* Ag7AsS6 (P213): r²SCAN-L lattice constant a 10.565 Å; vs experiment: a = 10.475 Å (diffraction)
* Pb5S2I6 (C2/m): r²SCAN+D4 lattice constant a 14.572 Å, unit cell dimension b 4.466 Å, length of lattice vector c 14.758 Å, angle between the a and c axes 98.23 degrees; vs experiment: a = 14.338, b = 4.437, c = 14.552 Å (single crystal, single-crystal X-ray diffraction, on the paper's own axes)
* NdPO4 (P21/c): revTPSS lattice constant a 6.394 Å, unit cell dimension b 6.990 Å, length of lattice vector c 8.154 Å, angle between the a and c axes 126.01 degrees; vs experiment: b = 6.956 Å (powder X-ray diffraction, on the paper's own axes)
* Cu3Bi6S10I (Pnma): r²SCANh lattice constant a 17.592 Å, unit cell dimension b 3.998 Å, length of lattice vector c 27.468 Å; vs experiment: a = 17.476, b = 4.008, c = 27.391 Å (296 K, diffraction, on the paper's own axes)
* MnBiO3 (C2/c): optB88-vdW lattice constant a 9.598 Å, unit cell dimension b 5.563 Å, length of lattice vector c 9.732 Å, angle between the a and c axes 108.86 degrees; vs experiment: a = 9.541, b = 5.613, c = 9.863 Å (polycrystal, 300 K, neutron powder diffraction, on the paper's own axes)
* Ga3Co (P42/mnm): GGA-PBEsol lattice constant a 6.168 Å, length of lattice vector c 6.362 Å; vs experiment: a = 6.237, c = 6.435 Å (diffraction)
* orthorhombic TaBiO4: HSE lattice constant a 5.658 Å, unit cell dimension b 11.811 Å, length of lattice vector c 4.988 Å; vs experiment: a = 5.638, b = 11.773, c = 4.961 Å (diffraction, on the paper's own axes)
* defect chalcopyrite Ga2ZnS4 (I-4): OFR2 lattice constant a 5.268 Å, length of lattice vector c 10.340 Å; vs experiment: a = 5.274, c = 10.44 Å (thiogallate)
* Mn2Ti (P63/mmc): rVV10 lattice constant a 4.750 Å, length of lattice vector c 7.842 Å; vs experiment: a = 4.81, c = 7.88 Å (MgZn2 type (C14))
* monoclinic Ga2O3: revPBE lattice constant a 12.560 Å, unit cell dimension b 3.102 Å, length of lattice vector c 5.914 Å, angle between the a and c axes 103.68 degrees; vs experiment: a = 4.982, c = 13.433 Å (298 K, on the paper's own axes)
* SiI4 (Pa-3): r²SCAN+D4 lattice constant a 12.016 Å; vs experiment: a = 12.01 Å (cubic)
* sulvanite VCu3S4 (P-43m): revPBE lattice constant a 5.503 Å; vs experiment: a = 5.38 Å (H2_4, diffraction)
* RbAuI3 (C2/m): r²SCAN+D3 lattice constant a 13.393 Å, unit cell dimension b 7.928 Å, length of lattice vector c 8.649 Å, angle between the a and c axes 118.65 degrees; vs experiment: a = 13.447, b = 7.873, c = 8.767 Å (single crystal, 200 K, single-crystal X-ray diffraction, on the paper's own axes)
* B2 MgY (Pm-3m): RPBE lattice constant a 3.848 Å; vs experiment: a = 3.797 Å (diffraction)
* tetragonal LaOCl: optB86b-vdW lattice constant a 4.095 Å, length of lattice vector c 6.896 Å; vs experiment: a = 4.119, c = 6.883 Å
* HgCs2Cl4 (Pnma): LAK lattice constant a 9.964 Å, unit cell dimension b 7.511 Å, length of lattice vector c 13.394 Å; vs experiment: a = 9.814, b = 7.602, c = 13.42 Å (295 K, diffraction, on the paper's own axes)
* Pr2Te4O11 (C2/c): revPBE lattice constant a 13.030 Å, unit cell dimension b 5.384 Å, length of lattice vector c 17.337 Å, angle between the a and c axes 102.15 degrees
* SbTeI (C2/m): AM05 lattice constant a 15.479 Å, unit cell dimension b 4.229 Å, length of lattice vector c 9.839 Å, angle between the a and c axes 133.12 degrees; vs experiment: a = 13.698, b = 4.229, c = 9.191 Å (monoclinic, single crystal, single-crystal XRD, on the paper's own axes)
* defect chalcopyrite Ga2CdS4 (I-4): RPBE lattice constant a 5.749 Å, length of lattice vector c 10.514 Å; vs experiment: a = 5.536, c = 10.16 Å (defect chalcopyrite, powder, 300 K, X-ray diffraction)
* demicheleite-(Br) (BiSBr) (Pnma): r²SCAN+D4 lattice constant a 8.277 Å, unit cell dimension b 4.065 Å, length of lattice vector c 9.901 Å; vs experiment: a = 8.02, b = 4.01, c = 9.7 Å (diffraction, on the paper's own axes)
* Sr4V2O21Se6 (Fdd2): vdW-DF2 lattice constant a 12.446 Å, unit cell dimension b 25.857 Å, length of lattice vector c 13.173 Å; vs experiment: a = 12.158, b = 25.161, c = 12.859 Å (296 K, diffraction, on the paper's own axes)
* Be (P63/mmc): r²SCAN lattice constant a 2.265 Å, length of lattice vector c 3.565 Å; vs experiment: a = 2.286, c = 3.583 Å (hcp, 291 K)
* CsCl-type AlCo: PBE0 lattice constant a 2.873 Å; vs experiment: a = 2.85 Å (CsCl type)
* Pb2KCl5 (P21/c): HSEsol (remark: it relaxed far from the starting structure) lattice constant a 8.771 Å, unit cell dimension b 7.875 Å, length of lattice vector c 12.449 Å, angle between the a and c axes 89.98 degrees
* hexagonal ReB2: GGA-PBE lattice constant a 2.911 Å, length of lattice vector c 7.494 Å; vs experiment: a = 2.9, c = 7.476 Å (powder X-ray diffraction)
* fluorite CdF2: B3LYP lattice constant a 5.460 Å; vs experiment: a = 5.4 Å (fluorite, 298 K)
* fluorite ThO2: r²SCANh lattice constant a 5.593 Å; vs experiment: a = 5.6 Å (fluorite, 298 K)
* A15 Mo3Ga (Pm-3n): optB86b-vdW lattice constant a 4.940 Å; vs experiment: a = 4.943 Å (β-W type)
* β-pyrochlore Os2KO6: revPBE+D3 lattice constant a 10.156 Å; vs experiment: a = 10.099 Å (β-pyrochlore)
* Ba6BiB3S12 (P21/c): r²SCAN0 lattice constant a 12.973 Å, unit cell dimension b 21.188 Å, length of lattice vector c 8.479 Å, angle between the a and c axes 101.86 degrees
* pyrochlore Ti2Y2O7 (Fd-3m): rev-vdW-DF2 lattice constant a 10.107 Å; vs experiment: a = 10.089 Å (powder X-ray diffraction)
* galena (PbS) (Fm-3m): r²SCAN lattice constant a 5.975 Å; vs experiment: a = 5.936 Å (halite, 298 K)